Computed values

At the HSE06 level, Mn3PdAs [P-4m2] shows a V/N of 21 A^3/atom.
According to HSE06+D3(BJ), SbS2 [P21, #4] has a V/N of 22 A^3/atom.
At the r²SCAN level, CaCuZn [Imma, #74] shows a V/N of 18 A^3/atom.
According to AM05, BaGa4Ge3 [P4/mmm, #123] has a V/N of 21 A^3/atom.
According to vdW-DF3-opt1, RuPtGa2 [P4/mmm, #123] has a V/N of 14 A^3/atom.
At the PET-OMat-S (machine-learned potential) level, Nb3W [Pm-3n, #223] shows a V/N of 18 A^3/atom.
At the Stillinger-Weber (force field) level, Zn8S7Se [P3m1, #156] shows a V/N of 20 A^3/atom.
According to PBEsol, BeZnSe2 [Cm, #8] has a V/N of 19 A^3/atom.
At the r²SCAN level, NiSn [P63/mmc, #194] shows a V/N of 17 A^3/atom. Experiment gives NiSn (P63/mmc) a volume of 18.18 Å³/atom (diffraction).
At the PET-MAD-S 1.6+D3(BJ) (machine-learned potential) level, InGa2Sb3 [I-4m2, #119] (pressurized to 2 GPa) shows a V/N of 29 A^3/atom.
According to mBEEF, NaScSe2 [P-3m1, #164] has a V/N of 23 A^3/atom.
At the MACE-MPA-0 (machine-learned potential) level, SrPd2Sn2 [C2/m, #12] shows a V/N of 25 A^3/atom.
According to PBEsol, LiGaSiSe4 [I-4, #82] has a V/N of 24 A^3/atom.
At the HSE06 level, BaPdAgCd [R3m, #160] shows a V/N of 28 A^3/atom.
At the LDA level, Rb2SeF4Br2 [I4/mmm, #139] shows a V/N of 24 A^3/atom.
At the PBEsol level, CsInSe [Cmcm, #63] shows a V/N of 35 A^3/atom.